First-principles data

formula & space group & system & method & remark & result & lab value \\
\hline
Ti-Ta-Nb-Ru compound Ti$_2$TaNbRu$_4$ & #123 & -1% biaxial strain in the (001) plane & PBEsol & - & strain normal to the (001) plane 1.504 % & - \\
potassium tantalum niobium oxide (K$_2$TaNbO$_6$) & #38 & - & SevenNet-l3i5 (machine-learned potential) & - & energy of formation -2.6 eV/atom & - \\
Ca$_2$SbPO$_6$ & #225 & - & optB86b-vdW & - & calculated band gap 2.1 eV & - \\
rock-salt magnesium telluride & - & - & PBEsol & - & Poisson's ratio (Hill average) 0.229; longitudinal speed of sound in a polycrystal 4.397 km/s; transverse speed of sound in a polycrystal 2.606 km/s; elastic Debye temperature 291.2 K & - \\
ordered Cd$_{0.5}$Hg$_{0.5}$Cl$_2$ & #12 & - & PBE+D3(BJ) & - & static permittivity 8 & - \\
tricalcium tungstate & #148 & +1% biaxial strain in the (0001) plane & PBEsol & - & volume 14 Å³/atom & unstrained Ca3WO6 (P21/c): volume = 12.91 Å³/atom (diffraction) \\
gold(I) bromide & - & atomically thin sheet, +3% uniaxial strain in its plane, at right angles to a shortest lattice vector & HSEsol & - & calculated smallest direct gap 3.016 eV & - \\
hafnium zirconium titanium nitride (HfZr$_2$Ti$_2$N$_5$) & #71 & +1% biaxial strain in the (001) plane & PBEsol & - & lattice constant a 3.151 Å; lattice constant b 4.469 Å; lattice constant c 15.54 Å; density 7.990 g/cm³; mean distance to the nearest neighbour 2.192 Å; shortest distance from Hf to its first shell of neighbours 2.191 Å & - \\
platinum diselenide & - & atomically thin sheet & PBE & - & electron affinity 4.4 eV & - \\
platinum telluride (Pt$_2$Te$_3$) & #166 & +3.6% uniaxial strain along [0001] & PBE+D3(BJ) & - & volume 24 Å³/atom & unstrained Pt2Te3 (R-3m): volume = 23.54 Å³/atom (diffraction) \\
tantalum pentoxide & #25 & - & PBE & - & longest distance from Ta to its first shell of neighbours 2.415 Å & - \\
Cr3AlB4 & Pmmm & +1.5% uniaxial strain along [010] & PBEsol & - & density of states within about 0.2 eV of the Fermi level 0.484 states/eV per atom; energy relative to the unstrained cell 2.925 meV/atom; uniaxial stress, positive in tension 7.466 GPa & - \\
manganese zirconium titanium oxide (Mn$_2$ZrTiO$_6$) & #146 & - & LDA+U & not the ground state & largest spin moment on one atom 4.575 μB & - \\
niobium molybdenum nitride (NbMoN$_2$) & #164 & - & rev-vdW-DF2 & - & density of states within about 0.2 eV of the Fermi level 0.409 states/eV per atom; mean Fermi velocity 5.890 10⁵ m/s & - \\
yttrium lutetium oxide (YLuO$_3$) & #164 & +1% biaxial strain in the (0001) plane & PET-MAD-S 1.6 (machine-learned potential) & - & volume 13 Å³/atom & - \\
Cr-Fe compound CrFe$_3$ & #123 & - & LAK & doubtful & density of states within about 0.2 eV of the Fermi level 0.826 states/eV per atom; mean Fermi velocity 2.392 10⁵ m/s; spin polarisation near the Fermi level 30.36 %; largest spin moment on one atom 2.794 μB & - \\